compound & space group & system & functional & remark & theoretical E$_{g}$^dir [eV] & lab value \\
\hline
AlGa$_{2}$NP$_{2}$ & Imm2 & - & DFT (r2SCAN) & - & 0.745 & - \\
ZrO2 & P42/nmc & (100) surface, 5.4 Å film & DFT-PBEsol & - & 2.587 & ZrO2 (tetragonal, P42/nmc): smallest direct gap = 5.87 eV (film, nanostructure, 5 nm layers in Al2O3 nanolaminate, Al2O3 absorption subtracted, optical transmission and reflection) \\
HfSiC$_{2}$ & P6$_{3}$mc & - & GLLB-SC & - & 2.245 & - \\
Cu$_{3}$AgO$_{2}$ & - & film with its surfaces parallel to the (0001) planes, film thickness ~12 Å, plane indexed on the ordered lattice & DFT (LDA) & - & 0.858 & - \\
Rb$_{2}$SiF$_{6}$ & Fm-3m & (110) face, 9.1 Å thick film & DFT-PBE & - & 6.364 & - \\
LuKS$_{2}$ & R-3m & - & DFT-PBEsol & - & 3.022 & - \\
cubic SrF$_{2}$ & - & (111) face, 6.8 Å thick film & DFT-PBEsol & - & 6.363 & - \\
Sn$_{2}$S$_{3}$Se & Cm & free-standing 2D crystal, 3 monolayers & HSE06@PBE & - & 1.688 & - \\
HgCdSSe & R3m & - & hybrid DFT (HSE06) & - & 0.615 & - \\
HT-clinoenstatite MgSiO$_{3}$ & - & (001) face, 9.8 Å thick film & HSE06@PBE & - & 5.123 & bulk MgSiO3 (enstatite, Pbca): band gap = 8.8 eV (300 K, normal-incidence specular reflectance) \\
SnSSe & P3m1 & free-standing 2D crystal, 2 monolayers & HSEsol & - & 1.889 & - \\
InB3P2Sb2 & R3m & - & HSE03 & - & 0.550 & - \\
ScCu2InO4 & C2/m & - & hybrid DFT (HSE06) & - & 2.831 & - \\
Ta$_{2}$MgO$_{6}$ & P4$_{2}$/mnm & (001) face, 4.6 Å thick film & PBE0@PBE & - & 4.376 & Ta2MgO6 (P42/mnm): optical gap = 4.28 eV (at an unstated temperature, from the absorption edge in transmission, on a single crystal) \\
Si$_{2}$GeSn & R3m & (11-20) face, H-terminated 6.1 Å slab & hybrid DFT (HSE06) & - & 2.139 & - \\
HfZr2S6 & P-3m1 & - & hybrid DFT (HSE06) & - & 1.029 & - \\
Lu$_{2}$O$_{3}$ & P-3m1 & (0001) face, 5.6 Å thick film & DFT-PBEsol & doubtful & 3.994 & bulk Lu2O3 (Ia-3): band gap = 5.5 eV (optical edge) \\
YLaO$_{3}$ & R32 & - & DFT (r2SCAN) & - & 4.734 & - \\
CuNaO$_{2}$ & C2/m & - & DFT (r2SCAN) & - & 1.305 & - \\
CsKSe & F-43m & (110) surface, 5.7 Å film & revTPSS & - & 2.016 & - \\
MgZnSe2 & - & (11-20) film, about 8 Å thick ({110} on the underlying cubic axes), with Te for the outermost Se & HSE06+D3(BJ)-ATM & - & 3.175 & - \\
TiZrO$_{4}$ & I-4m2 & - & HSE03 & - & 3.645 & TiZrO4 (alloy, Pbcn): band gap = 3.65 eV (diffuse reflectance at room temperature) \\
CdSbS$_{2}$Cl & Pnma & - & MS2 & - & 1.929 & - \\
Hg5Se2Te3 & C2 & (100) surface, 15.4 Å film & DFT-PBE & - & 0.437 & - \\
Sb2STe2 & R3m & sheet, 3 layers & PBE+D3(BJ) & doubtful: the gap is so narrow that the bands may be crossed or inverted & 0.051 & - \\
Al2PSb & R3m & (11-20) surface, 6.2 Å film & hybrid DFT (HSE06) & - & 0.534 & - \\
Ga2AlAs3 & P3m1 & (11-20) surface, 10.1 Å film & PBE+D3 & - & 1.155 & - \\
WSSe & R3m & - & HSEsol & - & 2.276 & WSSe (alloy, P63/mmc): optical gap = 1.77 eV (1 layer, micro-photoluminescence peak) \\
GaInSSe & R3m & free-standing 2D crystal, 2 monolayers & PBEsol+D3(BJ) & - & 1.084 & - \\
rutile TiO$_{2}$ & - & (101) face, 7.5 Å thick film & hybrid DFT (HSE06) & - & 3.339 & bulk TiO2 (rutile, P42/mnm): smallest direct gap = 3.2 eV \\
InBi$_{2}$SbTe$_{6}$ & Pm & free-standing 2D crystal, 2 monolayers & hybrid DFT (HSE06) & - & 0.908 & - \\
Mg$_{2}$Ge$_{3}$O$_{8}$ & - & film with its surfaces parallel to the (100) planes, film thickness ~10 Å, plane indexed on the ordered lattice, Zn replacing the outermost Mg atoms & DFT-PBEsol & - & 3.108 & - \\